Calculated properties

DFT-PBEsol gives CuNi<sub>7</sub> [Fm-3m] a magnetic moment of 0.5 μ_B/atom.

CHGNet 0.3.0 (machine-learned potential) predicts that LuCo<sub>3</sub>B<sub>2</sub> [P6/mmm] has an average volume per atom of 11 Å^3/atom. Experimentally, it has a volume of 10.77 Å³/atom (diffraction).

DFT-r2SCAN gives BaV<sub>2</sub>Ga<sub>2</sub>O<sub>7</sub> [P1] a magnetic moment of 0.3 μ_B/atom.

MACE-MPA-0 (machine-learned potential) predicts that CuPt-ordered InGaP<sub>2</sub> ((0001) biaxial strain, ε = +3%) has an average volume per atom of 25 Å^3/atom.